Computed values

1. FeSi-type RuSi (space group P213), P substituting for Si, 1 in 16: LDA calculated widest DOS gap near the Fermi level E<sub>F</sub> 0.229 eV, calculated E<sub>gap</sub> (HOMO-LUMO) 0.000 eV; vs experiment: undoped RuSi (P213): band gap = 0.31 eV (activated resistivity)
2. hexagonal gallium nitride, (10-10)-oriented surface, 11.2 Å thick: GGA-PBE IP 5.66 eV; vs experiment: GaN (P63mc): ionisation energy = 7.5 eV (p-type; sum of electron affinity and band gap)
3. Li4Fe4PAs3 (space group Amm2): GGA-PBEsol length of lattice vector a 3.713 Å, lattice parameter b 7.429 Å, lattice constant c 12.01 Å
4. zinc-blende mercury selenide (space group F-43m), (110)-oriented surface, 20.0 Å thick: LAK (remark: doubtful: it includes the strain energy of another functional's geometry) γ<sub>surf</sub> 0.21 J m⁻²
5. rhombohedral W<sub>6</sub>Cr<sub>7</sub> (space group R-3m), (10-11)-oriented surface, 4.1 Å thick: GGA-PBE (remark: doubtful) E<sub>vac</sub> − E<sub>F</sub> 4.34 eV
6. Nb2VSnO8 (space group Imm2): HSEsol calculated band gap E<sub>g</sub> 0.00 eV
7. rhombohedral CdHgSSe (space group R3m), (11-20)-oriented surface, 8.6 Å thick: r²SCAN IP 5.89 eV
8. orthorhombic TiVCo<sub>2</sub>Si<sub>2</sub> (space group Pmn2<sub>1</sub>), (100)-oriented surface, 3.6 Å thick: GGA-PBE electronic density of states near the Fermi level (within about 0.2 eV) 1.119 states/eV per atom
9. MoGeSi (space group I4mm), (100) surface, 11.5 Å film: GGA-PBE average distance from each atom to its closest neighbor 2.607 Å, slab thickness between the outermost nuclei 9.993 Å, shortest interatomic distance 2.525 Å
10. C15 Laves phase BaPd2 (space group Fd-3m), Cu substituting for Pd, 1 in 16: GGA-PBE (remark: doubtful: it includes the strain energy of another functional's geometry) energy of substitution 0.93 eV
11. hcp copper, (0001)-oriented surface, 10.6 Å thick: revPBE calculated band gap E<sub>g</sub> 0.00 eV; vs experiment: bulk Cu (Fm-3m): band gap = 0 eV (a metal, no gap)
12. orthorhombic indium antimonide (space group Pmmn), (010)-oriented surface, 9.1 Å thick: r²SCAN+D3(BJ) electronic density of states near the Fermi level (within about 0.2 eV) 0.678 states/eV per atom
13. K2NaAlF6 (space group Fm-3m), Zn substituting for Na, 1 in 4: GGA-PBE total magnetic moment per cell 1 μ_B, largest local magnetic moment (spin contribution) 0.286 μ_B
14. hexagonal WSeTe (space group P6<sub>3</sub>mc), nanosheet, 3-layer-thick film: CHGNet 0.3.0+D3(BJ) (machine-learned potential) energy of cleavage 0.64 J m⁻²
15. Na2HgO2, (110) film, about 7 Å thick, with Pb for the outermost Hg: LAK IP 4.50 eV
16. rhombohedral perovskite potassium niobate, neutral missing Nb atom, 35-atom cell, chemical potentials of the pure elements: LDA (remark: doubtful: it includes the strain energy of another functional's geometry) energy of formation 17.38 eV
17. tetragonal chromium tantalate (space group I-4m2): GGA-PBE magnetic moment 0.50 Bohr magnetons per atom
18. alpha-zirconium monosilicide, (001)-oriented surface, 7.9 Å thick: LDA E<sub>vac</sub> − E<sub>F</sub> 4.13 eV
19. Ge2SSe (space group Pmc21): vdW-DF (remark: doubtful: it includes the strain energy of another functional's geometry) heat of formation -0.30 eV atom⁻¹
20. zinc-blende cadmium telluride, (110)-oriented surface, 11.4 Å thick: GGA-PBEsol IP 5.23 eV; vs experiment: ionisation energy = 5.78 eV ((110) face)
21. InAl2As2Sb (space group Imm2), (010) surface, 8.5 Å film: HSE06@PBE IP 5.00 eV
22. rhombohedral AuGaSTe (space group R3m), (11-20)-oriented surface, 8.5 Å thick: GGA-PBE average distance from each atom to its closest neighbor 2.390 Å, slab thickness between the outermost nuclei 7.172 Å, shortest interatomic distance 2.262 Å
23. monoclinic Ca<sub>2</sub>InN (space group P2<sub>1</sub>/m), O dopant on a N site, substitution level 1/8: r²SCAN electronic density of states near the Fermi level (within about 0.4 eV) 0.207 states/eV per atom
24. trigonal W<sub>3</sub>MoSSe<sub>7</sub> (space group P3m1), Re dopant on a W site (site 3 of 3), substitution level 1/9: GGA-PBE (remark: doubtful) total magnetic moment per cell 0.384 μ_B, largest local magnetic moment (spin contribution) 0.111 μ_B
25. ZrTiN (space group Pmn21), (100) surface, 4.8 Å film: PET-OMat-S (machine-learned potential) γ<sub>surf</sub> 2.12 J m⁻²
26. tetragonal Cs<sub>2</sub>IBr (space group I4/mmm), Te dopant on a Br site, 1-in-8 doping, with -0.8% equibiaxial strain parallel to (001): AM05 calculated widest DOS gap near the Fermi level E<sub>F</sub> 3.173 eV, calculated E<sub>gap</sub> (HOMO-LUMO) 0.000 eV
27. rhombohedral SrZrO<sub>2</sub> (space group R3m): r²SCAN calculated band gap E<sub>g</sub> 0.52 eV
28. 1T-tantalum disulfide, nanosheet, 4-layer-thick film: rev-vdW-DF2 E<sub>vac</sub> − E<sub>F</sub> 5.31 eV; vs experiment: TaS2 (P-3m1): work function = 5.2 eV
29. tetragonal Zr<sub>2</sub>GeSiO<sub>8</sub> (space group I-4), Bi dopant on a Zr site (site 1 of 2), substitution level 1/4: r²SCAN total magnetic moment per cell 0.902 μ_B, largest local magnetic moment (spin contribution) 0.133 μ_B
30. MgZnO2 (space group C2/m): GGA-PBEsol volume per atom 9.5 Å^3/atom
31. HfS3 (space group P21/m), sheet, 1 layer: r²SCAN (remark: doubtful: it includes the strain energy of another functional's geometry) heat of formation -1.39 eV atom⁻¹
32. NaBiTeSe (space group P3m1), Co substituting for Na (5-fold site), 1 in 8: HSE total magnetic moment per cell 2 μ_B, largest local magnetic moment (spin contribution) 2.409 μ_B